Calculated properties

Formula & Symmetry & Case & Method & Calculated band-gap energy [eV] & expt. \\
\hline
Sr2CuInO3S & P4/nmm & +0.8% biaxial strain in the (001) plane & r2SCAN & 1.2 & unstrained Sr2CuInO3S (P4/nmm): band gap 2.29 eV (powder, diffuse reflectance) \\
NaSbSe3 & C2/m, #12 & - & HLE17 & 1.2 & - \\
Rb2Cd2F4BrCl & I4mm, #107 & P = 1 GPa & HSE06 & 4.7 & - \\
Y2PdCdAl4 & Amm2 & - & AM05 & 0.0 & - \\
BaAu2SiO3Se & P1, #1 & - & HSEsol & 1.8 & - \\
Al2In2PAsSb2 & Fmm2 & - & HSE06 & 0.9 & - \\
In2NAs & P-4m2, #115 & (001)-plane biaxial strain: -1.6% & HSE06 & 0.0 & - \\
KCdAs & P4/nmm & - & r2SCANh & 1.1 & - \\
NbNiSn & F-43m, #216 & - & TM & 0.0 & - \\
BaPb3Se4 & Cmmm & on the lattice of SrPb3Se4 & DD-RSH-CAM+SOC & 0.4 & - \\
orthorhombic silicon(IV) sulfide & Ibam, #72 & +3% uniaxial deformation along [100], cell otherwise fixed & HSE06+D3 & 4.1 & - \\
dilithium metasilicate & Cc, #9 & - & HSE06 & 7.1 & - \\
2H-SnS2 & P-3m1 & +3.6% shear strain between [0001] and [11-20] & r2SCAN+rVV10 & 1.7 & unstrained SnS2 (P-3m1): band gap 2.28 eV (single crystal, XPS and inverse photoemission) \\
alpha-Bi2SeO5 & - & uniaxial strain ε = +0.8% along [001] & HSE06+D3(BJ) & 4.1 & - \\
HgBe3S3Se & R3m, #160 & uniaxial strain ε = -2% along [11-20] & AM05 & 1.2 & - \\
Ti2CoAl2 & I4mm, #107 & - & PBEsol & 0.0 & - \\